First-principles data

YSeF (P63mc, No. 186) by DFT-PBEsol => mean atomic volume 20.4 A^3/atom [measured: YSeF (Pnma): volume 21.28 Å³/atom (diffraction)]
RuAlCl6 (R-3m, No. 166), +2% uniaxial strain parallel to [0001] by rVV10 (remark: not the ground state) => mean atomic volume 30.4 A^3/atom
Ba2La4S7O (R3m) by DFT-PBEsol => mean atomic volume 30.2 A^3/atom
Ag2SiS3 (Cc, No. 9), at a pressure of 6 GPa by DFT-PBEsol => mean atomic volume 18.8 A^3/atom